Compound, Space group, Case, Theory, Volume [Å³ per atom], experimental value
hexagonal IrCuAl6, P-6m2, -, PET-OMat-S (machine-learned potential), 16, -
orthorhombic NbV3O8, Cmmm, -, GGA-PBEsol, 10, -
tetragonal LiCuIn2Te4, I-4, (001) in-plane biaxial strain of +3%, PET-MAD-S 1.6 (machine-learned potential), 32, -
orthorhombic MnFePtPd, Cmmm, -, GGA-PBEsol, 14, -
monoclinic CuZr2, C2/m, (010) in-plane biaxial strain of -3.6%, GGA-PBEsol, 18, unstrained CuZr2 (I4/mmm): volume 19.33 Å³/atom (diffraction)
cubic Tm6Co6Sb17, I-43m, -, GGA-PBE, 24, -
monoclinic ordered In0.6Ga0.2Al0.2Sb, Cm, -, PET-MAD-S 1.6+D3(BJ) (machine-learned potential), 32, -
trigonal ordered Ba0.5Sr0.5Cd2As2, P-3m1, at a pressure of 2 GPa, r²SCAN, 26, -